Simulation summary

According to DFT (r2SCAN), tetragonal BaO₂ has a volume of 16.6 Å³/atom. Experiment gives BaO2 (I4/mmm) a volume of 16.52 Å³/atom (diffraction).
According to DFT (r2SCAN), Hf₃W₃Sb₂ [R32] has a volume of 18.6 Å³/atom.
At the PET-OMat-S (machine-learned potential) level, RuCo₄ [I4/mmm] (P = 3 GPa) shows a volume of 11.3 Å³/atom.
At the DFT (LDA) level, Co₃PtSi₈ [Pmmm] shows a density of states within about 0.4 eV of the Fermi level of 0.293 states/eV per atom.
At the SCAN level, TiPdGe₂ [Pmn2₁] shows a density of states within about 0.2 eV of the Fermi level of 0.317 states/eV per atom.
At the hybrid DFT (HSE06) level, a sheet of WTe2 shows an electron affinity of 3.30 eV.
According to DFT (PBE), Ge₃Si [P-4m2] (+2% [001] uniaxial strain) has an energy relative to the unstrained cell of 2.633 meV/atom and a uniaxial stress, positive in tension of 1.963 GPa.
According to PET-OMAD-S (machine-learned potential), BaMg₂PAs [P4mm] has an elastic constant C11 of 78.03 GPa, an elastic constant C12 of 11.44 GPa, an elastic constant C13 of 29.78 GPa, an elastic constant C33 of 54.16 GPa and an elastic constant C44 of -19.48 GPa.